monoclinic O4PtTi [P21/m] was studied in r2SCAN meta-GGA, where its formation energy equals -1.92 eV/atom.

Within Boltzmann equation in PET-MAD, on a structure that the potential relaxed and DFT didn't, tetragonal magnesium fluoride [P42/mnm] (temperature: 300, grain: 20) is found to have an isotropic average of the lattice thermal conductivity κl at room temperature from MLP-based BTE calculations of 22.71 W/mK, a κL along the highest-κL direction (BTE, MLIP, 300 K) of 29.85 W/mK, a lattice thermal conductivity along the least conductive direction at room temperature (BTE, machine-learned potential) of 19.15 W/mK, a κL anisotropy (max/min) at room temperature from the phonon BTE with an ML potential of 1.56, an average lattice thermal conductivity without isotope scattering at room temperature from the Boltzmann transport equation with a machine-learned interatomic potential of 23.07 W/mK and a mean relative phonon linewidth at room temperature (BTE, machine-learning potential) of 1.15 %. In the lab, MgF2 (P42/mnm) shows a thermal conductivity of 14.6 W/(m K) (polycrystal, Irtran 1).

Ti2TaN3 [P63/mmc] was studied in r2SCAN meta-GGA, where its formation energy equals -1.73 eV/atom.

monoclinic AgCuO3 [Cc] was studied in r2SCAN meta-GGA, where its modulus of rigidity (G) equals 46 GPa and its Young's modulus equals 119 GPa.

chalcopyrite lithium indium telluride [I-42d] was studied in HSE06 hybrid DFT, where its net spin moment equals 0.00 μB/atom.

Within r2SCAN+U, orthorhombic FeO6PdPtSc [Cccm] is found to have a theoretical direct band gap of 0.66 eV.

orthorhombic dysprosium aluminate [Pnma] was studied in fully quasi-harmonic phonons in HSE06 (with r2SCAN's k-mesh correction), where its αV/3 (300 K, full QHA, HSE06) equals 7.2 ppm/°C.

Within r2SCAN+rVV10, the (001) surface plane of orthorhombic Ge5N2Sr6 [Pmmn] is found to have a surface energy of 0.88 J/m^2.

LaMnO3 [Pnma] was studied in r2SCAN meta-GGA, where its atomic volume equals 12.0 Å^3/atom. Measurements on LaMnO3 (Pnma) find a volume of 12.24 Å³/atom (298 K, diffraction).

rhombohedral LaAlO3 [R-3c] (temperature: 300) was studied in r2SCAN meta-GGA, where its κL along the highest-κ direction at room temperature (r2SCAN, BTE) equals 11.27 W/mK, its mean κ_lat at room temperature with no phonon–isotope scattering (r2SCAN phonon BTE) equals 10.01 W/mK, its four-phonon (4ph) share of scattering among the phonons responsible for heat transport at room temperature from the Peierls–Boltzmann equation in r2SCAN equals 10.0 %, its phonon mean free path at 50% cumulative lattice thermal conductivity at room temperature (BTE, r2SCAN) equals 4.2 nm, its a-axis lattice thermal conductivity at room temperature (r2SCAN, phonon BTE) equals 9.37 W/mK and its b-axis κl at room temperature obtained by solving the BTE with the r²SCAN functional equals 9.37 W/mK. In experiments on it, the thermal conductivity is 9 W/(m K) (295 K).

Within r2SCAN meta-GGA, MgGeN2 [Pmc21] is found to have an atomic volume of 11.7 Å^3/atom.

The (100) surface plane of orthorhombic BCu2PmS4 [Ama2] was studied in r2SCAN meta-GGA (remark: may be polar), where its surface energy equals 0.78 J/m^2.

Within r2SCAN+rVV10, NaInO2 [R-3m] is found to have a density ρ of 5.78 g cm⁻³, a decomposition energy (negative if stable) of -183 meV atom⁻¹ and an E_coh of 4.29 eV/atom.

rhombohedral Cu3O6Ru [R-3] was studied in r2SCAN meta-GGA, where its density ρ equals 6.40 g cm⁻³, its decomposition energy (negative if stable) equals 79 meV atom⁻¹, its E_coh equals 4.26 eV/atom and its DOS at EF equals 0.29 per eV per atom.

Within r2SCAN meta-GGA, Ba2CaSc2S6 [C2/c] is found to have a formation energy of -2.31 eV/atom.

Within r2SCAN+rVV10, BeSO4 [I-4] is found to have a formation energy of -2.02 eV/atom. When it is measured, the formation enthalpy is -1201 kJ/mol (298 K).